Calculated properties

- MgTi2O4 (Fd-3m), -0.8% biaxial strain in the (001) plane: DFT-r2SCAN density 4.061 g cm⁻³, average distance from each atom to its closest neighbor 1.973 angstrom, shortest Ti nearest-neighbour distance 2.044 angstrom, first-shell Ti bond distance (max.) 2.051 angstrom, lattice strain perpendicular to the (001) planes 0.956 % [experiment: unstrained MgTi2O4 (spinel, Fd-3m): density 4.05 g/cm³ (pycnometry)]
- C₅Nb₃TaW (R3m): DFT-PBEsol density 10.79 g cm⁻³, average distance from each atom to its closest neighbor 2.203 angstrom, unit-cell parameter a 3.129 angstrom, unit-cell parameter c 38.32 angstrom, average nearest-neighbor distance at the 6-coordinate Ta site 2.213 angstrom
- MnRb₂Te₂ (Ibam): DFT-PBE density 3.895 g cm⁻³, average distance from each atom to its closest neighbor 3.159 angstrom, unit-cell parameter a 7.734 angstrom, cell length b 14.83 angstrom, unit-cell parameter c 7.154 angstrom, average nearest-neighbor distance at the 2-coordinate Te site 2.770 angstrom [experiment: a = 7.667, b = 14.571, c = 6.996 Å (diffraction, on the paper's own axes)]
- HgMgSe₅Zn₃ (R3m): DFT-PBE density 5.288 g cm⁻³, average distance from each atom to its closest neighbor 2.516 angstrom, unit-cell parameter a 4.159 angstrom, unit-cell parameter c 51.30 angstrom, average nearest-neighbor distance at the 4-coordinate Se site 2.556 angstrom